Simulation summary

PBE run on ZnSiPAs [R3m] finished: mean atomic volume = 21 Å³ per atom
PET-OMAD-S (machine-learned potential) run on LuTaO4 [P-4m2], at 3 GPa finished: mean atomic volume = 11 Å³ per atom [expt.: LuTaO4 (P2/c) at ambient pressure: volume = 11.92 Å³/atom (diffraction)]
r2SCAN run on nickel monoaluminide [C2/m] finished: mean atomic volume = 12 Å³ per atom [expt.: NiAl (Pm-3m): volume = 11.96 Å³/atom (diffraction)]
CHGNet 0.3.0 (machine-learned potential) run on layered perovskite Sr₂MoO₄ [I4/mmm] finished: mean atomic volume = 15 Å³ per atom
r2SCAN run on GeSiO4 [P-6m2] finished: mean atomic volume = 19 Å³ per atom
PBE+D3(BJ) run on W₂V₂S₅Se₃ [P3m1] finished: mean atomic volume = 18 Å³ per atom
PBE run on MgZnGa₄N₄F₄ [F4̄3m] finished: mean atomic volume = 12 Å³ per atom
rev-vdW-DF2 run on ScBN₂ [Pmm2] finished: mean atomic volume = 10 Å³ per atom
LDA run on MgSnO₂ [P4mm] finished: mean atomic volume = 17 Å³ per atom
PBEsol run on Mg₂CdAsP [Pmm2], -1.2% uniaxial strain along [010] finished: mean atomic volume = 20 Å³ per atom
r2SCAN run on ZrW₂N₃ [I4/mmm] finished: mean atomic volume = 11 Å³ per atom
PBEsol run on β-dimolybdenum nitride finished: mean atomic volume = 12 Å³ per atom [expt.: volume = 11.76 Å³/atom (diffraction)]